At the DFT (r2SCAN) level, the Ni-Ga compound NiGa (C2/m, monoclinic) shows a mean atomic volume of 13.2 Å^3/atom. As measured, NiGa (Pm-3m) has a volume of 12.02 Å³/atom (diffraction).